Calculated properties

1. Al₂Mo (I4₁/amd, tetragonal), +2% biaxial strain in the (001) plane: DFT (PBE) lattice parameter a 3.977 angstrom, unit-cell parameter c 23.52 angstrom, theoretical density 5.353 g/cm3, avg. NN distance rNN 2.648 angstrom, shortest Mo–neighbor distance in the first coordination shell 2.646 angstrom, maximum distance from Mo to its first-shell neighbors 3.069 angstrom
2. O₄TiV (I4̄m2, tetragonal): DFT (PBE) lattice parameter a 3.771 angstrom, unit-cell parameter c 9.576 angstrom, theoretical density 3.970 g/cm3, avg. NN distance rNN 1.929 angstrom, shortest Ti–neighbor distance in the first coordination shell 1.936 angstrom, maximum distance from Ti to its first-shell neighbors 2.024 angstrom
3. Ga₂LiPt (Fm3̄m, cubic): DFT (PBEsol) lattice parameter a 6.105 angstrom, theoretical density 9.969 g/cm3, avg. NN distance rNN 2.643 angstrom; vs expt.: a = 6.055 Å (filled CaF2 type)
4. Ta2V3Ge (P63/mmc): DFT (PBE) lattice parameter a 4.995 angstrom, unit-cell parameter c 8.417 angstrom; vs expt.: a = 5.048, c = 8.278 Å (C14 Laves, approximate composition)
5. NbMoRu6 (P4/mmm): r2SCAN meta-GGA lattice parameter a 3.853 angstrom, unit-cell parameter c 7.712 angstrom, theoretical density 11.54 g/cm3, avg. NN distance rNN 2.700 angstrom, shortest Ru–neighbor distance in the first coordination shell 2.692 angstrom, maximum distance from Ru to its first-shell neighbors 2.760 angstrom
6. C₂TaW (R3̄m, rhombohedral), -0.8% uniaxial strain along [1-100]: DFT (PBEsol) lattice parameter a 3.093 angstrom, unit-cell parameter c 15.23 angstrom, theoretical density 15.28 g/cm3, avg. NN distance rNN 2.185 angstrom, shortest W–neighbor distance in the first coordination shell 2.179 angstrom, maximum distance from W to its first-shell neighbors 2.185 angstrom
7. HfSe₄Zr (R3̄m, rhombohedral), +1.5% biaxial strain in the (0001) plane: DFT (PBEsol) lattice parameter a 5.022 angstrom, unit-cell parameter c 17.72 angstrom, theoretical density 7.538 g/cm3, avg. NN distance rNN 2.652 angstrom, shortest Hf–neighbor distance in the first coordination shell 2.631 angstrom, maximum distance from Hf to its first-shell neighbors 2.913 angstrom
8. In4O4SeS (P-6m2), +1% biaxial strain in the (0001) plane: r2SCAN meta-GGA lattice parameter a 3.707 angstrom, unit-cell parameter c 13.05 angstrom, theoretical density 6.783 g/cm3, avg. NN distance rNN 2.334 angstrom, shortest In–neighbor distance in the first coordination shell 2.209 angstrom, maximum distance from In to its first-shell neighbors 2.254 angstrom
9. HfS₃Se₅Sn₃ (Pm, monoclinic), -1.5% biaxial strain in the (001) plane: PBE+D3(BJ) lattice parameter a 6.446 angstrom, unit-cell parameter b 3.682 angstrom, unit-cell parameter c 12.10 angstrom, theoretical density 5.930 g/cm3, avg. NN distance rNN 2.610 angstrom, shortest Se–neighbor distance in the first coordination shell 2.667 angstrom
10. molybdenum monophosphide (P6̄m2, hexagonal), at 10 GPa: DFT (PBE) lattice parameter a 3.185 angstrom, unit-cell parameter c 3.167 angstrom, theoretical density 7.578 g/cm3, avg. NN distance rNN 2.426 angstrom; vs expt.: MoP (P-6m2) at ambient pressure: density 7.34 g/cm³; MoP (hP2, P-6m2) at ambient pressure: a = 3.23 Å
11. InS₄SnTa₂ (P6̄m2, hexagonal): DFT (PBEsol) lattice parameter a 3.285 angstrom, unit-cell parameter c 34.92 angstrom, theoretical density 7.365 g/cm3, avg. NN distance rNN 2.540 angstrom, shortest Sn–neighbor distance in the first coordination shell 2.777 angstrom, maximum distance from Sn to its first-shell neighbors 2.801 angstrom
12. HfMoS5 (I4mm): DFT (PBE) lattice parameter a 6.474 angstrom, unit-cell parameter c 11.68 angstrom, theoretical density 2.948 g/cm3, avg. NN distance rNN 2.293 angstrom, shortest S–neighbor distance in the first coordination shell 2.222 angstrom, maximum distance from S to its first-shell neighbors 2.437 angstrom
13. AlB₂N₂P (P6̄m2, hexagonal), at 2 GPa: PBE+D3(BJ) lattice parameter a 2.982 angstrom, unit-cell parameter c 18.93 angstrom, theoretical density 2.452 g/cm3, avg. NN distance rNN 1.722 angstrom, shortest N–neighbor distance in the first coordination shell 1.721 angstrom, maximum distance from N to its first-shell neighbors 1.722 angstrom
14. potassium niobium oxide (Amm2, orthorhombic), -1.5% biaxial strain in the (100) plane: DFT (PBEsol) lattice parameter a 3.991 angstrom, unit-cell parameter b 5.594 angstrom, unit-cell parameter c 5.611 angstrom, theoretical density 4.773 g/cm3, avg. NN distance rNN 2.090 angstrom, shortest O–neighbor distance in the first coordination shell 1.904 angstrom; vs expt.: KNbO3 (perovskite, Amm2): a = 4.007 Å (on the paper's own axes); unstrained KNbO3 (rhombic, Amm2): density 4.64 g/cm³
15. Ca₃NiReSe₇ (I4mm, tetragonal), at 3 GPa: DFT (PBEsol) lattice parameter a 4.061 angstrom, unit-cell parameter c 31.22 angstrom, theoretical density 5.920 g/cm3, avg. NN distance rNN 2.547 angstrom, shortest Re–neighbor distance in the first coordination shell 2.426 angstrom, maximum distance from Re to its first-shell neighbors 2.443 angstrom
16. MoSeTe, freestanding sheet: DFT (PBE) lattice parameter a 3.433 angstrom, unit-cell parameter b 5.929 angstrom, avg. NN distance rNN 2.603 angstrom, distance between the outermost atomic planes 3.655 angstrom
17. HfN₃Zr₂ (C2/m, monoclinic): DFT (PBEsol) lattice parameter a 5.553 angstrom, unit-cell parameter b 9.622 angstrom, unit-cell parameter c 5.557 angstrom, theoretical density 9.558 g/cm3, avg. NN distance rNN 2.249 angstrom, interaxial angle β in the conventional cell 109.4 degrees
18. Be4ReGa (F-43m): DFT (PBEsol) lattice parameter a 6.170 angstrom, theoretical density 8.257 g/cm3, avg. NN distance rNN 2.272 angstrom, shortest Re–neighbor distance in the first coordination shell 2.552 angstrom, maximum distance from Re to its first-shell neighbors 2.672 angstrom
19. Pb2ZrSnO6 (R3m), -1.6% biaxial strain in the (0001) plane: DFT-LDA lattice parameter a 5.683 angstrom, unit-cell parameter c 14.56 angstrom, theoretical density 8.812 g/cm3, avg. NN distance rNN 2.097 angstrom, shortest Pb–neighbor distance in the first coordination shell 2.435 angstrom, maximum distance from Pb to its first-shell neighbors 2.481 angstrom
20. CuAu-ordered GaInSb₂: DFT (PBEsol) lattice parameter a 4.461 angstrom, unit-cell parameter c 6.339 angstrom, theoretical density 5.634 g/cm3, avg. NN distance rNN 2.706 angstrom
21. MoO₁₂W₃ (I4mm, tetragonal), +0.8% uniaxial strain along [001]: r2SCAN meta-GGA lattice parameter a 7.501 angstrom, unit-cell parameter c 8.027 angstrom, theoretical density 6.172 g/cm3, avg. NN distance rNN 1.818 angstrom, shortest Mo–neighbor distance in the first coordination shell 1.719 angstrom, maximum distance from Mo to its first-shell neighbors 1.894 angstrom
22. zirconium titanate (P2₁/m, monoclinic), at 10 GPa: DFT (PBE) lattice parameter a 5.222 angstrom, unit-cell parameter b 3.339 angstrom, unit-cell parameter c 7.381 angstrom, theoretical density 5.388 g/cm3, avg. NN distance rNN 1.976 angstrom, shortest O–neighbor distance in the first coordination shell 1.945 angstrom; vs expt.: ZrTiO4 (orthorhombic, Pbcn) at ambient pressure: density 5.15 g/cm³ (theoretical density from unit cell)
23. N₃Nb₂Ta (P6̄m2, hexagonal), +1.5% biaxial strain in the (0001) plane: r2SCAN meta-GGA lattice parameter a 2.993 angstrom, unit-cell parameter c 8.602 angstrom, theoretical density 10.17 g/cm3, avg. NN distance rNN 2.242 angstrom, shortest N–neighbor distance in the first coordination shell 2.239 angstrom, maximum distance from N to its first-shell neighbors 2.253 angstrom
24. Ba₂LaO₆Ta (C2/m, monoclinic): DFT (PBE) lattice parameter a 10.58 angstrom, unit-cell parameter b 6.131 angstrom, unit-cell parameter c 6.193 angstrom, theoretical density 6.974 g/cm3, avg. NN distance rNN 2.194 angstrom, interaxial angle β in the conventional cell 125.1 degrees
25. C₆GeSi₃ (R3m, rhombohedral): rev-vdW-DF2 lattice parameter a 2.816 angstrom, unit-cell parameter c 44.40 angstrom, theoretical density 3.740 g/cm3, avg. NN distance rNN 1.745 angstrom
26. rutile nickel difluoride: DFT (PBEsol) lattice parameter a 4.637 angstrom, unit-cell parameter c 3.043 angstrom, theoretical density 4.908 g/cm3, avg. NN distance rNN 1.985 angstrom, shortest Ni–neighbor distance in the first coordination shell 1.985 angstrom, maximum distance from Ni to its first-shell neighbors 1.998 angstrom; vs expt.: a = 4.651, c = 3.084 Å (tetragonal), density 4.72 g/cm³ (pycnometry in benzene)
27. HfSe₁₀Ti₄ (P3̄m1, trigonal), at 1.5 GPa: PBE+D3(BJ) lattice parameter a 3.506 angstrom, unit-cell parameter c 28.91 angstrom, theoretical density 6.260 g/cm3, avg. NN distance rNN 2.558 angstrom, shortest Hf–neighbor distance in the first coordination shell 2.628 angstrom, maximum distance from Hf to its first-shell neighbors 2.628 angstrom
28. Ti3AlC (Pm-3m): DFT (PBEsol) lattice parameter a 4.141 angstrom, theoretical density 4.271 g/cm3, avg. NN distance rNN 2.242 angstrom; vs expt.: a = 4.16 Å (perovskite)
29. CoRuNi2Ge4 (Pm): DFT (PBEsol) lattice parameter a 5.553 angstrom, unit-cell parameter b 3.174 angstrom, unit-cell parameter c 6.078 angstrom, theoretical density 8.803 g/cm3, avg. NN distance rNN 2.357 angstrom, interaxial angle β in the conventional cell 90.29 degrees
30. MgO₄Zn₃ (Cm, monoclinic): DFT (PBEsol) lattice parameter a 11.79 angstrom, unit-cell parameter b 3.250 angstrom, unit-cell parameter c 5.601 angstrom, theoretical density 5.003 g/cm3, avg. NN distance rNN 1.967 angstrom, interaxial angle β in the conventional cell 118.4 degrees
31. GeO₄Sn (I4₁md, tetragonal): DFT (PBEsol) lattice parameter a 6.527 angstrom, unit-cell parameter c 6.106 angstrom, theoretical density 6.519 g/cm3, avg. NN distance rNN 1.914 angstrom, shortest Sn–neighbor distance in the first coordination shell 2.027 angstrom, maximum distance from Sn to its first-shell neighbors 2.066 angstrom
32. sinoite (disilicon dinitride oxide): DFT (PBE) lattice parameter a 8.966 angstrom, unit-cell parameter b 5.548 angstrom, unit-cell parameter c 4.896 angstrom, theoretical density 2.733 g/cm3, avg. NN distance rNN 1.677 angstrom, shortest N–neighbor distance in the first coordination shell 1.733 angstrom; vs expt.: a = 8.891, b = 5.478, c = 4.83 Å (diffraction, on the paper's own axes), density 2.8 g/cm³ (theoretical (fully dense) density)